Computed values

Within GGA-PBEsol, half-Heusler PtYSb is found to have a unit-cell parameter a of 6.529 Å. Experiment gives PtYSb (F-43m) a = 6.516 Å (diffraction).
Within revPBE, a Pb atom occupying a vanadium lattice site in InVB₂O₆ (R-3, rhombohedral) (site fraction 1/4) (remark: doubtful: it includes the strain energy of another functional's geometry) is found to have a ΔE_sub of 3.7 eV.
InScYN₃ (I4mm, tetragonal) was studied in PET-MAD-S 1.6 (machine-learned potential), where its E_form equals -1.4 eV/atom.
Within r2SCAN+D3(BJ), SnSSe (Cm, monoclinic) is found to have a V/N of 25 Å3/atom.
Within PET-MAD-S 1.6+D3(BJ) (machine-learned potential), KAsF₆ (R-3, rhombohedral) is found to have a V/N of 13 Å3/atom. Experimentally, KAsF6 (R-3) has a volume of 14.17 Å³/atom (291 K, diffraction).
TiPtSe4 (P-3m1) was studied in PBE+D3(BJ), where its DOS near EF (about ±0.4 eV) equals 0.308 states/eV per atom.
Within HSE, a (11-20)-oriented surface of ordered Hg₀.₅Zn₀.₅Se (P3m1, trigonal) (8.5 Å slab) is found to have a valence band maximum below the vacuum level of 6.2 eV.
Within GGA-PBE, the (11-20) surface of SrAu2 (P6/mmm) (7.2 Å film) is found to have a WF of 3.5 eV.
The (110) surface of MnFePtCo (P4mm) (6.0 Å film) was studied in PET-OMat-S (machine-learned potential), where its surface energy equals 2.0 J/m2.
An I atom occupying a Se lattice site (site 1 of 3) in a sheet of As₂Se₃ (dopant: I, 5.56%) was studied in GGA-PBEsol, where its calculated widest band gap in the vicinity of the Fermi level equals 0.549 eV and its calculated electronic gap between occupied and empty levels equals 0.000 eV.
The neutral Cr vacancy in CrMo₂TaN₄ (P-6m2, hexagonal) (supercell size: 32 atoms, reference: pure elements) was studied in GGA-PBEsol, where its formation energy equals 2.1 eV.
A (11-20)-oriented surface of LiNbO3-type TaLiO₃ (5.2 Å slab) was studied in SevenNet-0 (machine-learned potential), where its surface energy equals 0.9 J/m2.